DFT results

Hf3W3C5 in Cm, neutral W-site vacancy (site 2 of 2), pure-element reservoirs, 33-atom supercell by r2SCAN => E_form 2.9 eV
Hf4ZrS10 in C2/m, two-dimensional structure, 2-layer stack by PBE+D3(BJ) => cleaving energy 0.4 J/m2
2H Cu3Al martensite by r2SCAN+rVV10 => density of states within about 0.4 eV of the Fermi energy 0.302 states/eV per atom
zinc-blende GaP in F-43m, (110) surface, 15.4 Å film by PBE+D3 => EA 4.2 eV; vs measured: electron affinity 3.74 eV ((110) face, photoemission ionisation energy less the band gap)
MoTe2, two-dimensional structure by r2SCAN => valence band maximum below the vacuum level 5.1 eV
VWSi4(110) in C2/m, 11.9 Å thick film by PBE => theoretical bandgap 0.0 eV
AuBe(001) in P2_13, 11.6 Å thick film by PBEsol => density of states within about 0.2 eV of the Fermi energy 0.216 states/eV per atom
beta-Li5AlO4 by r2SCAN => unit cell dimension a 6.266 Å, lattice constant b 6.366 Å, c-axis length 4.585 Å, density 2.282 g/cm3, mean nearest-neighbour distance 1.842 Å, shortest interatomic distance 1.760 Å; vs measured: a = 6.305, b = 6.424, c = 4.623 Å (diffraction, on the paper's own axes); Li5AlO4 (phase not stated): density 2.22 g/cm³
InS, two-dimensional structure by PBE => EA 4.4 eV
LaY3O6(11-20) in P3m1, 3.7 Å thick film by HSE06+D3(BJ) => theoretical bandgap 4.0 eV
Hf3SnS8 in P-3m1, neutral Hf-site vacancy (site 1 of 2), 36-atom simulation cell by HSE06@PBE => theoretical largest energy gap near the Fermi level 1.703 eV, theoretical E_LUMO − E_HOMO 1.703 eV
L12 PtAu3 by EAM (force field) => compression modulus 183 GPa
Ti3CN2(010) in Cmmm, 12.7 Å thick film by PBEsol => work function φ 3.5 eV
BiSbSTe2 in C2/m by MACE-MPA-0+D3(BJ) (machine-learned potential) => compression modulus 33 GPa
CoAg(11-20) in P-6m2, 5.3 Å thick film by SevenNet-l3i5 (machine-learned potential) => γ_surf 1.1 J/m2
VOClBr in Imm2 by PBE+D3(BJ) => formation enthalpy -1.6 eV atom⁻¹